compound, symmetry, case, method, calculated energy band gap [eV], experiment
ScAlN2, P3m1, -1.2% uniaxial strain along [11-20], HSEsol, 4.5, -
cubic BAs, F-43m, +0.5% biaxial strain in the (001) plane, HSE06@PBE, 1.7, "unstrained BAs (zincblende, F-43m): band gap 1.83 eV (single crystal, UV-Vis transmission)"
In3AlO6, R3, +1.6% biaxial strain in the (0001) plane, HSE06@PBE, 3.1, -
MgTiO3, R3c, on the lattice of MgSiO3, PBE+U, 4.0, "unstrained MgTiO3 (geikielite, R-3): band gap 3.7 eV"
Ga4GeTe8, C2/m, -, PBE+D3(BJ), 0.0, -
Ga2AlSbAs2, P3m1, -, HSE06, 0.5, -
KAs4O6I, P6/mmm, -, r²SCAN, 3.0, -
TiSi2O6, C2, +1% biaxial strain in the (100) plane, HSE06, 6.0, -
rhombohedral Al4C3, R-3m, "+3% biaxial strain in the (0001) plane, other dimensions held", HSE06, 2.1, "unstrained Al4C3 (R-3m): band gap 2.3 eV (single crystal, optical absorption)"
anatase-type SnO2, I41/amd, -, TASK, 2.9, SnO2 (P42/mnm): band gap 3.5 eV (n-type electrode)
FeGeSi, Cmmm, -, PBEsol, 0.0, -
RuNiAl3, I4mm, -, r2SCAN+rVV10, 0.0, -